We ran GFN1-xTB (tight binding) on ordered InP$_{0.75}$As$_{0.25}$ in Amm2 (uniaxially strained by -2% along [001]) and found that its energy relative to the unstrained cell is 1.294 meV/atom and its uniaxial stress, positive in tension is -0.782 GPa.

When Al$_{4}$P$_{3}$N in P$\bar{4}$3m is calculated with GFN1-xTB (tight binding), the volume is 19.2 Å³/atom.

When SeMoO$_{6}$ in P4/mmm is calculated with PBEsol+U, the density of states within about 0.2 eV of the Fermi level is 0.453 states/eV per atom.

When GaAl$_{4}$PAs$_{4}$ in R3m is calculated with GFN1-xTB (tight binding), the volume is 22.0 Å³/atom.

We ran PBEsol on tellurium (Te) in Pm$\bar{3}$m and found that its bulk modulus is 59 GPa. Measurements on Te (P3121) find a bulk modulus of 23 GPa (298 K).

We ran PBEsol on In2GaAs3 in P3m1 (+1.5% biaxial strain in the (0001) plane) and found that its lattice constant a is 4.268 Å, its lattice constant c is 10.23 Å, its density is 5.391 g/cm³, its mean distance to the nearest neighbour is 2.557 Å, its shortest distance from In to its first shell of neighbours is 2.622 Å and its longest distance from In to its first shell of neighbours is 2.640 Å.

We ran PET-OMAD-S (machine-learned potential) on TaWNbP$_{3}$ in Cm and found that its formation energy is -0.88 eV/atom.

We ran PBEsol on MoC2 in P6222 and found that its density of states within about 0.2 eV of the Fermi level is 0.340 states/eV per atom.

When Ge$_{4}$SSe$_{2}$Te in Pm is calculated with rev-vdW-DF2, the volume is 24.3 Å³/atom.

We ran PET-OMat-S (machine-learned potential) on NbNiCo$_{2}$ in P4/mmm and found that its formation energy is -0.19 eV/atom.

We ran LDA on Pb$_{2}$NbSnO$_{6}$ in P4/mmm and found that its density of states within about 0.2 eV of the Fermi level is 0.364 states/eV per atom.

We ran PBE+D3(BJ) on anti-Ruddlesden-Popper Ca4Sb2O in I4/mmm and found that its hole mass (harmonic mean over directions) is 0.244 m_e.

When In$_{3}$BP$_{4}$ in R3m is calculated with PBEsol, the formation energy is 0.06 eV/atom.

When In$_{2}$GaP$_{3}$ in P3m1 (+1.5% isotropic strain within the (0001) plane) is calculated with HSE06@PBE, the calculated band gap is 1.15 eV.

We ran HSE06 on Ba$_{2}$TiSnO$_{6}$ in Pmm2 and found that its calculated band gap is 3.61 eV.

When wurtzite InAs in P63mc is calculated with PBEsol (remark: without LO-TO splitting), the highest zone-center phonon frequency is 210 cm-1. In the lab, InAs (P63mc) shows a highest zone-centre phonon of 217.2 cm⁻¹ (nanostructure, 78 K, Raman scattering).

When CaZn$_{2}$Cu$_{3}$ in Cmmm is calculated with r²SCAN, the longest distance from Ca to its first shell of neighbours is 3.316 Å.

We ran MEAM (force field) on Zr$_{2}$Ag in I4/mmm (uniaxially strained by +2% along [100]) and found that its energy relative to the unstrained cell is 1.098 meV/atom and its uniaxial stress, positive in tension is 0.718 GPa.

We ran PET-OMat-S (machine-learned potential) on Sn$_{2}$Si$_{2}$Ge$_{3}$C in Cm (+3% isotropic strain within the (100) plane) and found that its energy relative to the unstrained cell is 15.04 meV/atom and its mean in-plane stress, positive in tension is 3.464 GPa.

When GeSi$_{6}$C in Pm is calculated with PBEsol (remark: doubtful), the density of states within about 0.2 eV of the Fermi level is 0.116 states/eV per atom.

We ran SevenNet-0 (machine-learned potential) on BaY$_{2}$CoO$_{5}$ in Immm and found that its shear modulus (Hill average) is 55.28 GPa, its Young's modulus (Hill average) is 142.7 GPa, its Poisson's ratio (Hill average) is 0.291, its longitudinal speed of sound in a polycrystal is 5.635 km/s, its transverse speed of sound in a polycrystal is 3.062 km/s and its elastic Debye temperature is 419.9 K.

We ran LDA on CaSnS$_{2}$ in Cmmm (remark: doubtful: the cell's symmetry or starting geometry may have kept it from a lower structure) and found that its calculated band gap is 0.00 eV.

When VMo2Si6 in Fmmm (+3% biaxial strain in the (100) plane) is calculated with TPSS, the density of states within about 0.2 eV of the Fermi level is 0.360 states/eV per atom.

When HfTiMoN$_{3}$ in P3m1 is calculated with PET-OMat-S (machine-learned potential), the volume is 10.5 Å³/atom.